First-principles data

When AuCuAs2O2Se2 (space group P-4m2, No. 115) is calculated with DFT-PBEsol, the volume per atom is 15.2 Å³ per atom. When C10H12N2 (space group P21/c, No. 14) is calculated with PET-OMat-S+D3(BJ) (machine-learned potential) (remark: doubtful: it relaxed to a cell whose proportions differ from the given one's by over 8%), the volume per atom is 9.2 Å³ per atom. Measurements on it find a volume of 9.28 Å³/atom (298 K, diffraction). We ran BLYP on HNiOCl (space group Cm, No. 8) (parallel magnetic moments) and found that its volume per atom is 14.2 Å³ per atom. We ran PET-OMAD-S+D3(BJ) (machine-learned potential) on C6H8N2O3 (space group C2/c, No. 15) (at 6 GPa) and found that its volume per atom is 7.0 Å³ per atom. Measurements on C6H8N2O3 (C2/c) at ambient pressure find a volume of 9.15 Å³/atom (120 K, diffraction). We ran DFT-HSE06 on Cu2SnTe3 (space group Imm2, No. 44) (under biaxial strain of +1.5% in the (010) plane) and found that its volume per atom is 29.6 Å³ per atom. We ran DFT-PBEsol on Rb4ZrTiP4 (space group I222) and found that its volume per atom is 32.2 Å³ per atom. When Cd3SbI3 (space group Pm, No. 6) is calculated with SG4, the volume per atom is 40.8 Å³ per atom. We ran PET-OMat-S (machine-learned potential) on FePt5 (space group C2/m, No. 12) (under biaxial strain of +2% in the (100) plane) and found that its volume per atom is 15.4 Å³ per atom. We ran MACE-MPA-0 (machine-learned potential) on BaAl2TiO6 (space group I-42m, No. 121) and found that its volume per atom is 11.1 Å³ per atom. When Be3HgZn3Te7 (space group R3m, No. 160) is calculated with DFT-HSE06, the volume per atom is 26.9 Å³ per atom. We ran MACE-MPA-0 (machine-learned potential) on W2Co3Al3 (space group P4mm, No. 99) and found that its volume per atom is 13.1 Å³ per atom. When Hf2ZnC (space group Cmcm, No. 63) is calculated with DFT-r2SCAN, the volume per atom is 15.6 Å³ per atom.